Q: What does PBEsol give for Hf3ZrO8 (I-42m) (+2% biaxial strain in the (001) plane, other dimensions held)?
A: The electron band mass is 0.79 mₑ.

Task: estimate the HSE06 result for trigonal SrZrTeO6 (P312).
Answer: formation enthalpy -2.46 eV atom⁻¹

Task: estimate the LDA result for orthorhombic Cu2SiSe3 (Cmc2_1).
Answer: atomic volume 19.7 Å³ per atom

Q: What does PBEsol give for rhombohedral In3GaAl3P7 (indium gallium aluminum phosphide) (R3m)?
A: The formation enthalpy is -0.36 eV atom⁻¹.

Q: What does PET-MAD-S 1.6+D3(BJ) (machine-learned potential) give for cubic Kr (Im-3m)?
A: The atomic volume is 48.4 Å³ per atom.

Q: What does r2SCAN give for cubic KTaN2 (potassium tantalum nitride) (Fd-3m) (remark: doubtful)?
A: The hole effective mass (harmonic mean over directions) is 0.535 mₑ.

Q: What does HSE06 give for rhombohedral ordered Rb1.5KLi0.5P (R-3m)?
A: The calculated Eg^dir is 1.593 eV, the isotropic shear modulus μ (Hill approximation) is 7.71 GPa, the Hill-averaged Young's modulus is 19.99 GPa, the single-crystal elastic constant C11 is 32.87 GPa, the single-crystal elastic constant C12 is 12.94 GPa and the single-crystal elastic constant C13 is 4.40 GPa.

Task: estimate the MACE-MPA-0 (machine-learned potential) result for cubic intermetallic NbMoCo4 (F-43m) (remark: without LO-TO splitting).
Answer: highest optical phonon frequency at Γ 292 cm-1

Q: What does HSE06 give for CaTl2Bi2 (I4/mmm)?
A: The formation enthalpy is -0.25 eV atom⁻¹.

Q: What does AM05 give for NpNi2Si2 (I4/mmm) (+1.5% biaxial strain in the (110) plane)?
A: The net magnetization is 0.35 Bohr magnetons per atom.

Task: estimate the PBEsol result for MgCdZn2TeSe3 (Pm).
Answer: calculated E_gap 0.32 eV

Task: estimate the r2SCAN result for TeO3 (R-3c) (-1.6% uniaxial strain along [0001]).
Answer: hole effective mass (harmonic mean over directions) 2.915 mₑ, total energy per atom referenced to zero strain 1.998 meV per atom and applied uniaxial stress (σ > 0 for tension) -3.410 GPa

Task: estimate the r2SCAN+rVV10 result for cubic Ba2SrScO6 (barium strontium scandium oxide) (Fm-3m) (at 2 GPa).
Answer: average DOS within approximately ±0.2 eV of the Fermi level 1.544 states/eV per atom

Task: estimate the PET-OMat-S (machine-learned potential) result for rhombohedral Ta5C3P2 (R-3m) (+3% uniaxial strain along [0001]).
Answer: total energy per atom referenced to zero strain 5.265 meV per atom and applied uniaxial stress (σ > 0 for tension) 5.080 GPa

Task: estimate the rSCAN result for hexagonal KS (potassium sulfide) (P6_3/mmc) (started as NiAs type) (remark: doubtful: it includes the strain energy of another functional's geometry).
Answer: relative total energy (P-62m phase taken as zero) 616.3 meV per atom

Task: estimate the HSE06+D3(BJ) result for triclinic C2H6N10S2 (P-1) (at 6 GPa).
Answer: lowest zone-center optical phonon frequency (negative if imaginary) 127.5 cm-1

Q: What does B3PW91 give for rhombohedral KNbO3 (+2% biaxial strain in the (10-10) plane)?
A: The calculated E_gap is 3.72 eV.

Task: estimate the PBEsol result for monoclinic intermetallic Fe5Co3NiPd (Cm) (-0.75% uniaxial strain along [010]).
Answer: atomic volume 11.4 Å³ per atom

Task: estimate the PBEsol result for trigonal B2Al2NP3 (P3m1) (+0.5% uniaxial strain along [11-20]).
Answer: atomic volume 13.4 Å³ per atom

Task: estimate the LDA result for trigonal Ti2MoSe2Te4 (P3m1).
Answer: average DOS within approximately ±0.2 eV of the Fermi level 0.440 states/eV per atom

Q: What does r2SCAN give for orthorhombic intermetallic Ba4Ni (Fdd2) (+2% biaxial strain in the (001) plane)?
A: The calculated E_gap is 0.00 eV.

Task: estimate the r2SCAN result for triclinic Zn3PbHg2S6 (zinc lead mercury sulfide) (P1).
Answer: atomic volume 23.7 Å³ per atom

Experiment gives Mn4Si7 (P-4c2) a smallest direct gap of 0.9 eV (film, optical absorption).
Task: estimate the HSE06 result for higher manganese silicide Mn4Si7 (+1.6% uniaxial strain along [001], other dimensions held).
Answer: calculated Eg^dir 1.429 eV

Q: What does r2SCAN give for TiCr2AlC2 (P63/mmc) (at 20 GPa) (remark: doubtful)?
A: The atomic volume is 10.1 Å³ per atom.

Task: estimate the r2SCAN result for tetragonal Sc2FeAlC (scandium iron aluminum carbide) (P4/mmm) (at 12 GPa).
Answer: volumetric change -7.534 %

Q: What does rigid-ion Morse (force field) give for tetragonal ordered Sr0.75Ca0.25ZrO3 (P-42m)?
A: The atomic volume is 13.9 Å³ per atom.

Q: What does BEEF-vdW give for monoclinic CuBi2O6 (copper bismuth oxide) (C2)?
A: The net magnetization is 0.00 Bohr magnetons per atom.

Task: estimate the r2SCAN result for Co4Ru5 (I4/mmm) (+2% uniaxial strain along [110], other dimensions held).
Answer: average DOS within approximately ±0.2 eV of the Fermi level 1.209 states/eV per atom, total energy per atom referenced to zero strain 6.719 meV per atom and applied uniaxial stress (σ > 0 for tension) 8.967 GPa

Task: estimate the optPBE-vdW result for monoclinic Y2Zr2S7 (yttrium zirconium sulfide) (C2/m).
Answer: hole effective mass (harmonic mean over directions) 0.701 mₑ

Task: estimate the r2SCAN+rVV10 result for Hf8Pt (I4/mmm).
Answer: average DOS within approximately ±0.2 eV of the Fermi level 1.305 states/eV per atom

Q: What does WC give for LuRh2Ni (P4/mmm) (on the lattice of LuPt2Ni)?
A: The net magnetization is 0.00 Bohr magnetons per atom.

Task: estimate the r2SCAN-L result for cubic intermetallic MgRhNiIn (F-43m).
Answer: atomic volume 15.3 Å³ per atom